First-principles data

| Formula | Space group | Case | Method | Remark | Result | observed |
|---|---|---|---|---|---|---|
| ordered Cd0.8Zn0.2Se0.4Te0.6 | #44 | neutral Cd vacancy (site 3 of 4), 30-atom supercell, elemental reference states | HSE06 | doubtful: it includes the strain energy of another functional's geometry | formation energy 3.4 eV | - |
| YbZn2As2 | #164 | (11-20) facet, film 4.1 angstroms in thickness | PBEsol | - | theoretical band gap 0.5 eV | - |
| Cu3Mo2O9 | #2 | - | r²SCAN+rVV10 | - | maximum local spin moment 0.699 μ_B | Cu3Mo2O9 (monoclinic P2_1/m, P21/m): ordered moment 0.74 μB (for Cu, 1.6 K, neutron powder diffraction) |
| Ir2MgAl | P4/mmm | - | WC | - | theoretical band gap 0.0 eV | - |
| Ba3SiO5 | P-43m | Sb substituting for Si, 1 in 4 | r2SCAN | - | energy of substitution 7.0 eV | - |
| PtCu2 | I41/amd | (001) surface, 11.1 Å film | optB88-vdW | doubtful: it includes the strain energy of another functional's geometry | surface energy γ 2.0 J/m2 | - |
| ordered CdS0.8Se0.2 | #82 | (100) facet, film 18.6 angstroms in thickness | r²SCAN+rVV10 | - | conduction band minimum below the vacuum level 5.0 eV | - |
| ordered Pb2CdSe2.5Te0.5 | #164 | - | LAK | doubtful: it includes the strain energy of another functional's geometry | ΔE_f -0.6 eV per atom | - |
| KAuO2 | Cmcm | (100) surface, 6.5 Å film | WC | - | conduction band minimum below the vacuum level 3.1 eV | - |
| Rh2NiAl3 | P4/mmm | (101) surface, 11.2 Å film | OFR2 | - | workfunction 3.9 eV | - |
| K2SCl6 | #12 | (001) facet, film 11.1 angstroms in thickness | PBEsol | - | ionisation energy 6.4 eV | - |
| MoPd7Rh | #42 | - | MACE-MPA-0 (machine-learned potential) | - | Hill-averaged shear modulus G_H 70.67 GPa; E_VRH 187.4 GPa; maximum zone-centre vibrational frequency of the computational cell 202.8 cm-1; energy relative to the composition-weighted average of MoPd8 and MoRh8 in their I4/mmm forms 12.57 meV per atom; Poisson's ratio (Hill) 0.326; longitudinal wave speed c_L in a polycrystal 4.896 km/s | - |
| Sc2HfIr9 | #123 | - | r2SCAN | - | a 3.925 Å; c-axis lattice parameter 11.79 Å | - |
| CaRhSi | #129 | - | r2SCAN | - | atomic volume 20 Å3/atom | - |
| ordered LaAl0.25Ga0.75O3 | #2 | - | PBEsol | - | D_calc 7.108 g/cm^3; average nearest-neighbor distance 2.033 Å; a 5.445 Å; cell length b 5.475 Å; c-axis lattice parameter 7.710 Å; Ga–neighbour distance averaged over the 6 closest atoms 1.975 Å | - |
| CoNi3 | #123 | - | r2SCAN | doubtful: it includes the strain energy of another functional's geometry | ΔE_f 0.0 eV per atom | - |
| ordered Zr0.2Ti0.8Fe | #123 | (110) facet, film 8.4 angstroms in thickness | MACE-MPA-0 (machine-learned potential) | - | surface energy γ 2.2 J/m2 | - |
| KH3Cu2S2O10 | C2/m | neutral Cu interstitial, 36-atom cell | r²SCAN+D3(BJ) | - | total spin magnetic moment of the cell 3 μ_B; maximum local spin moment 0.621 μ_B | - |
| alpha-tungsten diphosphide | - | neutral W self-interstitial, 36 atoms per supercell | HSE06 | - | density of states N(E) averaged over approximately E_F ± 0.4 eV 0.273 states/eV per atom | - |
| ordered LiTa0.5Nb0.5O3 | #25 | - | GW (G₀W₀@r²SCAN) | - | theoretical widest gap in the density of states around E_F 3.695 eV; theoretical HOMO-LUMO gap 3.695 eV | - |
| Pt2Pd7 | #189 | (10-10) facet, film 13.1 angstroms in thickness | HSE06 | - | workfunction 5.5 eV | - |
| MgBiS2Br | #12 | (100) facet, film 18.9 angstroms in thickness | HSE06 | - | conduction band minimum below the vacuum level 3.7 eV | - |
| CaAu2GaAl | I-4m2 | (100) surface, 6.2 Å film | SevenNet-0 (machine-learned potential) | - | surface energy γ 0.6 J/m2 | - |
| Ti6RuFe | #139 | - | PET-OMat-S (machine-learned potential) | - | Hill-averaged shear modulus G_H 58.72 GPa; E_VRH 153.6 GPa; second-order elastic constant C11 196.2 GPa; second-order elastic constant C12 123.5 GPa; second-order elastic constant C13 88.52 GPa; second-order elastic constant C33 207.5 GPa | - |